Computed values

According to optB86b-vdW, BiCu3S3 [P212121] has a ΔE_f of -0.25 eV atom⁻¹. When BiCu3S3 (P212121) is measured, the formation enthalpy is -0.311 eV per atom (at 298 K, by electromotive force measurements).

At the rVV10 level, cubic Hf3N4 [I-43d] shows a K_0 of 202 GPa. Measurements on Hf3N4 (I-43d) find a bulk modulus of 227 GPa (powder, compression measurements).

According to BLYP, scheelite-type calcium molybdenum oxide has a cell volume per atom of 13.9 A^3/atom. In experiments on it, the volume is 12.98 Å³/atom (diffraction).

According to revPBE+D3, Nd3Ni13B2 [P6/mmm] has a P-wave velocity of 5.56 km/s, a transverse sound velocity of 3.06 km/s and a T_D of 433 K. Experimentally, it has a Debye temperature of 285.9 K (from data over 0.3-300 K).

According to r²SCAN+D3, Cs2ZnGe3Se8 [P212121] has a ΔE_f of -0.76 eV atom⁻¹.

At the revPBE level, LaTe3 [Cmcm] (remark: it relaxed far from the starting structure) shows a ΔE_f of -1.07 eV atom⁻¹.

At the r²SCAN+D3 level, SmBiW2O9 [Pnma] shows a ΔE_f of -2.52 eV atom⁻¹.

At the vdW-DF3-opt2 level, otavite (cadmium(II) carbonate) shows a cell volume per atom of 11.5 A^3/atom. In experiments on it, the volume is 11.39 Å³/atom (diffraction).

At the r²SCAN level, MgZn2-type HfAl2 shows a ΔE_f of -0.52 eV atom⁻¹.

At the vdW-DF3-opt2 level, monoclinic CaSi2O5 shows a shear modulus of a randomly oriented polycrystal of 59.9 GPa, an isotropic modulus of elasticity E of 161 GPa, an isotropic Poisson's ratio of 0.342, a C11 of 261 GPa, a C12 of 86.8 GPa and a C13 of 90.3 GPa.

According to LAK, NaVSi2O6 pyroxene (remark: in its own antiferromagnetic order) has a net magnetic moment μ of 0.00 μB per atom.

At the HSEsol level, seligmannite (PbCuAsS3) shows a ΔE_f of -0.39 eV atom⁻¹.

At the HSE06, corrected for spin-orbit coupling level, tetragonal CsPb2Br5 shows a calculated minimum direct energy gap of 3.55 eV.

At the r²SCAN0 level, NbCo3 [P63mc] shows a cell volume per atom of 13.3 A^3/atom.

At the PBE0 level, indium(II) telluride [Fm-3m] shows a ΔE_f of -0.34 eV atom⁻¹. Experimentally, InTe (I4/mcm) has a formation enthalpy of -17.2 kcal/mol (298 K).

At the GGA-PBEsol level, CoP2 [P21/c] shows a cell volume per atom of 12.6 A^3/atom.

According to GGA-PBEsol, spinel Yb2CdS4 has a cell volume per atom of 23.9 A^3/atom. In the lab, Yb2CdS4 (Fd-3m) shows a volume of 24.24 Å³/atom (diffraction).

At the r²SCAN+rVV10, corrected for spin-orbit coupling level, half-Heusler HfPdSn [F-43m] shows a ΔE_f of -0.78 eV atom⁻¹.

According to GGA-PBE, lanthanum copper oxysulfide [P4/nmm] has a cell volume per atom of 17.1 A^3/atom. In the lab, it shows a volume of 17.00 Å³/atom (diffraction).

At the HSE level, rock salt rubidium fluoride shows a K_0 of 27 GPa. Experimentally, it has a bulk modulus of 26.2 GPa (NaCl structure, 298 K, adiabatic).

According to PBE+D3, Heusler Pd2TiSn [Fm-3m] has a ΔE_f of -0.63 eV atom⁻¹.

At the OFR2 level, beta-ruthenium tetraphosphide shows an a of 4.726 angstrom, a b lattice parameter of 7.153 angstrom, a lattice parameter c of 7.538 angstrom, an interaxial angle alpha of 111.06 degrees, a lattice parameter β of 90.40 degrees and an angle between the a and b axes of 100.51 degrees. As measured, RuP4 (P-1) has a = 4.713 Å (diffraction, on the paper's own axes).

According to r²SCAN+rVV10, ordered scheelite-type bismuth iron molybdate has a Fe spin moment of 3.74 μB.

According to vdW-DF-cx, MnIrSn [F-43m] has a cell volume per atom of 18.7 A^3/atom. Measurements on it find a volume of 19.69 Å³/atom (diffraction).